Calculated properties

DFT (PBEsol) predicts that MnFeP2 [Pmn21] has a lattice constant a of 2.948 Å, a lattice constant b of 5.178 Å, a lattice constant c of 5.774 Å, a density of 6.508 g/cm³, a mean distance to the nearest neighbour of 2.220 Å and a shortest distance between two atoms of 2.218 Å.
DFT (PBE) gives a (10-10) slab of rhombohedral ordered CsCl0.5Br0.5 [R-3m] (7.4-Å-thick slab) a surface energy of 0.2 J/m2.
DFT (PBE) predicts that a (100) slab of monoclinic CoGe (5.8-Å-thick slab) has a density of states within about 0.2 eV of the Fermi level of 0.882 states/eV per atom.
PBE+D3 predicts that monoclinic RbGaS2 [C2/c] has a volume of 29 Å³/atom.
mBJ predicts that stishovite (SiO2) has a calculated widest gap near the Fermi level of 6.977 eV and a calculated gap between filled and empty levels of 6.977 eV. In the lab, it shows an optical gap of 8.75 eV (single crystal, 290 K, optical absorption threshold).
DFT (PBE) predicts that a (11-20) slab of rhombohedral AlBAs2 [R3m] (7.4-Å-thick slab) has a calculated band gap of 0.7 eV.
DFT (PBEsol) predicts that a (010) slab of monoclinic AlBN2 [Cm] (8.2-Å-thick slab) has an ionization energy of 4.8 eV.
SCAN predicts that Sn substituting for Ge in GeSiO4 [I41md] (1 in 6) has a calculated widest gap near the Fermi level of 3.819 eV and a calculated gap between filled and empty levels of 3.819 eV.
SCAN gives PbSiGe10 [P1] a calculated band gap of 0.2 eV.
r2SCAN meta-GGA predicts that monoclinic Li8BC7 [C2/m] (well-separated dopants) has a net spin moment of the cell of 2 μB, a largest spin moment on one atom of 0.371 μB and an interaction energy of the pair (negative for attraction) of -0.009 eV.
DFT (PBE) gives monoclinic Y2Cl3 [C2/m] a formation energy of -1.9 eV/atom.
DFT (PBEsol) gives O substituting for C (site 1 of 3) in Zr3C2N [P-31m] (1 in 12) a lattice constant a of 5.590 Å, a lattice constant c of 5.490 Å, a mean distance from the doped site to its 6 nearest neighbours of 2.363 Å and a change in volume per atom of -0.312 %.